Simulation summary

Calculations on NiCuAg (#63) with r²SCAN+rVV10 (remark: doubtful: it includes the strain energy of another functional's geometry) yield a formation energy of 0.19 eV per atom. With r2SCAN, we obtain for BaSrBi (#44) (remark: doubtful: it includes the strain energy of another functional's geometry) a formation energy of -0.94 eV per atom. Calculations on Y3ScCu4 (#229) with LDA yield a formation energy of -0.19 eV per atom. With PBE, we obtain for Mo3TlTe3 (#176) (remark: doubtful: it includes the strain energy of another functional's geometry) a formation energy of -0.27 eV per atom. Calculations on ordered MgSn0.5Si0.5N2 (#82) with r²SCAN+D3(BJ) (remark: doubtful: it includes the strain energy of another functional's geometry) yield a formation energy of -0.95 eV per atom. Calculations on Ru2Co2Pt3Ge2Si2 (#156) with PBEsol yield a formation energy of -0.22 eV per atom. With optB88-vdW, we obtain for Pd4Ni2Ge3 (#38) a formation energy of -0.37 eV per atom. Calculations on YGaAl2O6 (R32) with LDA (remark: doubtful: it includes the strain energy of another functional's geometry) yield a formation energy of -3.06 eV per atom. With PBE+D3(BJ), we obtain for ordered NiSe0.5Te0.5 (#99) a formation energy of -0.21 eV per atom. Calculations on β-Sn3N4 with PBEsol+D3(BJ) (remark: doubtful: it includes the strain energy of another functional's geometry) yield a formation energy of 0.11 eV per atom. Calculations on HfSnGeSi3N8 (#6) with PBEsol (remark: doubtful) yield a formation energy of -0.75 eV per atom. With PBEsol, we obtain for Ta3WMo2 (#38) a formation energy of -0.09 eV per atom. With PBEsol, we obtain for a two-dimensional crystal of MgGeTi2O6 a formation energy of -2.58 eV per atom. With LDA, we obtain for a two-dimensional crystal of MgSn3O4 (#107) (1-layer slab) (remark: doubtful: it includes the strain energy of another functional's geometry) a formation energy of -1.68 eV per atom. Calculations on TiMoTe4 (C2/m) with rev-vdW-DF2 yield a formation energy of -0.37 eV per atom. Calculations on In2S3 (#169) with r2SCAN (remark: doubtful: it includes the strain energy of another functional's geometry) yield a formation energy of -0.74 eV per atom. In experiments on In2S3 (I41/amd), the formation enthalpy is -355.8 kJ/mol, or -0.7375 eV/atom (298 K). With LDA, we obtain for karrooite (MgTi2O5) (remark: doubtful: it includes the strain energy of another functional's geometry) a formation energy of -3.27 eV per atom. Experiment gives it a formation enthalpy of -2509 kJ/mol, or -3.251 eV/atom (298 K, NIST-JANAF thermochemical tables). With PBE, we obtain for InGa2PAs2 (#44) a formation energy of -0.32 eV per atom. With PBEsol, we obtain for TaMoN2 (P-6) a formation energy of -0.79 eV per atom. Calculations on a two-dimensional crystal of Sn3S2Se4 (#8) (1-layer slab) with optB86b-vdW (remark: doubtful: it includes the strain energy of another functional's geometry) yield a formation energy of -0.34 eV per atom. Calculations on CoCu3Sn4 (#164) with PBEsol yield a formation energy of -0.06 eV per atom. Calculations on VReSi4 (#12) with PBE yield a formation energy of -0.42 eV per atom. Calculations on a sheet of 2H-MoTe2 (P63/mmc) (1 layer) with LDA yield a formation energy of -0.24 eV per atom. Calculations on ordered In0.6Al0.4As0.8Sb0.2 (#8) with PBE (remark: doubtful: it includes the strain energy of another functional's geometry) yield a formation energy of -0.26 eV per atom. With SevenNet-l3i5 (machine-learned potential), we obtain for ordered Mn3Fe3GaAs0.5P0.5 (#121) a formation energy of -0.15 eV per atom. Calculations on SrPbZrTiO6 (Pmm2) with MACE-MPA-0+D3(BJ) (machine-learned potential) yield a formation energy of -2.99 eV per atom. Calculations on ordered Ge0.5Si0.5O2 (#65) with PBE yield a formation energy of -2.04 eV per atom. Calculations on Sb2NbAsO10 (#38) with LDA yield a formation energy of -1.62 eV per atom. With r2SCAN, we obtain for orthorhombic Ni3Sn2 a formation energy of -0.22 eV per atom. When Ni3Sn2 (phase not stated) is measured, the formation enthalpy is -157 kJ/mol (298 K). With PBEsol, we obtain for TiSn2SiO8 (#156) a formation energy of -2.10 eV per atom. Calculations on WMo6 (#12) with PET-OMat-S (machine-learned potential) yield a formation energy of 0.00 eV per atom. Calculations on Li3Ga2AlO6 (#12) with SevenNet-0 (machine-learned potential) yield a formation energy of -2.25 eV per atom.